DFT results

Te2MoO9 (space group #164), at p = 9 GPa; DFT-PBEsol; change in volume: -3.974 %
zirconium vanadium tungsten carbide ZrVWC2 (space group #160); RPBE (remark: doubtful: it includes the strain energy of another functional's geometry); energy of formation: -0.39 eV/atom
Na3MnCPO7 (space group #11), under uniaxial strain of -1% in the [001] direction; DFT-PBEsol; lattice constant a: 5.167 Å; lattice constant b: 6.735 Å; lattice constant c: 8.882 Å; density: 2.997 g/cm³; mean distance to the nearest neighbour: 1.687 Å; shortest distance from P to its first shell of neighbours: 1.546 Å; vs lab value: Na3MnCPO7 (P21/m): a = 8.986, b = 6.736, c = 5.16 Å (300 K, powder X-ray diffraction, on the paper's own axes); unstrained Na3MnCPO7 (sidorenkite, P21/m): density = 2.9 g/cm³
yttrium gallium nitride YGaN2 (space group #123); SevenNet-0 (machine-learned potential) (remark: without LO-TO splitting); top optical phonon: 557 cm-1